Computed values

Al substituting for Fe (site 2 of 5) in Fe5Co2Ni in R3m (1 in 20) was studied in DFT (r2SCAN), where its electronic density of states near the Fermi level (within about 0.4 eV) equals 0.638 states/eV per atom, its DOS spin polarization near EF equals -54.58 %, its net spin magnetic moment per cell equals 70.53 μB and its maximum local spin moment equals 3.012 μB.
Within DFT (r2SCAN), the (100) surface of Rh2CoSb in I4/mmm (3.9 Å film) is found to have a magnetization M of 0.8 Bohr magnetons per atom.
Mo3CoNi2Si3 in Imm2 was studied in HSE12, where its electronic density of states near the Fermi level (within about 0.2 eV) equals 0.364 states/eV per atom.
Zn₃S₂Se in P-4m2 was studied in DFT (r2SCAN), where its cell parameter a equals 3.879 angstrom and its unit cell dimension c equals 16.42 angstrom.
Te at the Ti position (TeTi) in ilmenite nickel titanate (1 in every 8 substituted) was studied in DD-PBE0 (remark: not the ground state), where its theoretical largest eigenvalue gap in the neighborhood of the Fermi level equals 1.885 eV, its theoretical ε(lowest unoccupied) − ε(highest occupied) equals 1.885 eV, its net spin magnetic moment per cell equals 16 μB and its maximum local spin moment equals 1.660 μB.
Within hybrid DFT (HSE06), the (10-10) surface of Ti3TaNb2Ru6 in P-3m1 (11.4 Å film) is found to have an electronic density of states near the Fermi level (within about 0.2 eV) of 0.497 states/eV per atom.
In at the Ga position (InGa) in CaGa₂As₂ in P6₃/mmc (1 in every 28 substituted) was studied in DFT (PBEsol), where its substitution energy equals 0.2 eV.
Within DFT (r2SCAN), a neutral vacant Na site (Va_{Na}) (site 1 of 2) in Na₂NiVF₇ in Imma (44 atoms per supercell, pure elements as reference) (remark: not the ground state) is found to have an E_f of 3.6 eV.
A neutral Se self-interstitial (Seᵢ) in PtPd₃Se₈ in C2/m (36 atoms per supercell, pure elements as reference) was studied in DFT (LDA) (remark: doubtful: it includes the strain energy of another functional's geometry), where its E_f equals 1.4 eV.
The (100) surface plane of Co₂Pt in C2/m (15.4 Å thick) was studied in HSEsol, where its magnetization M equals 1.5 Bohr magnetons per atom.
The (11-20) surface plane of CsRbAuCl in R3m (7.2 Å thick) was studied in vdW-DF-cx, where its ionization potential equals 4.0 eV.
Na₂ZnSnTe₄ in I-4 was studied in DFT (r2SCAN), where its cell parameter a equals 7.221 angstrom and its unit cell dimension c equals 11.02 angstrom.
Within SOGGA11, a neutral Ti-on-Sc antisite in ScTi2Ir9 in P4/mmm (48-atom cell) is found to have an electronic density of states near the Fermi level (within about 0.4 eV) of 0.823 states/eV per atom.
The (11-20) surface plane of ZnAl₄As₄Se in R3m (4.0 Å thick) was studied in sX-LDA, where its theoretical Eg (direct) equals 2.382 eV.
In the lab, PaCl4 (I41/amd) shows a volume of 26.25 Å³/atom (diffraction). Within DFT (PBEsol), PaCl₄ (protactinium tetrachloride) in I4₁/amd is found to have a volume of 26 Å³/atom.
BePbSb₂ in I-42d was studied in DFT (r2SCAN), where its volume equals 29 Å³/atom.
Bi at the Sn position (BiSn) (4-fold site) in CaSn₂S₄ in Ama2 (6.25% Bi-doped) was studied in hybrid DFT (HSE06), where its theoretical largest eigenvalue gap in the neighborhood of the Fermi level equals 1.209 eV and its theoretical ε(lowest unoccupied) − ε(highest occupied) equals 0.000 eV.
Within hybrid DFT (HSE06), a slab model of the (110) surface of AuAg₈ (approximately 12 Å thick, {100} in cubic notation) is found to have an E_vac − EF of 4.1 eV.
Within PET-OMat-S (machine-learned potential), a neutral Ni-on-Fe antisite in Fe4PtNi3 in P4/mmm (32-atom cell, from the pure elements) is found to have an E_f of 0.0 eV.
Within SG4, Ir4PtAl5 in P4/mmm is found to have an electronic density of states near the Fermi level (within about 0.4 eV) of 0.221 states/eV per atom.
The (100) surface plane of BaMgBiF in P4/nmm (9.3 Å thick) was studied in hybrid DFT (HSE06), where its nearest-neighbor distance averaged over all atoms equals 2.704 angstrom, its film thickness (nucleus to nucleus) equals 7.198 angstrom and its shortest interatomic distance equals 2.485 angstrom.
Within DFT (r2SCAN), Ge substituting for Al (4-fold site) in Ca2Al2O5 in Fmmm (1 in 8) is found to have a theoretical largest eigenvalue gap in the neighborhood of the Fermi level of 1.455 eV and a theoretical ε(lowest unoccupied) − ε(highest occupied) of 0.888 eV.
Within hybrid DFT (HSE06), Pd at the Al position (PdAl) in YAlO₃ (yttrium orthoaluminate) in Pnma (25% Pd-doped) is found to have a theoretical largest eigenvalue gap in the neighborhood of the Fermi level of 2.878 eV, a theoretical ε(lowest unoccupied) − ε(highest occupied) of 2.595 eV, a net spin magnetic moment per cell of 1 μB and a maximum local spin moment of 0.612 μB.
RuPdAs in F-43m was studied in DFT (PBEsol), where its bulk modulus equals 202 GPa.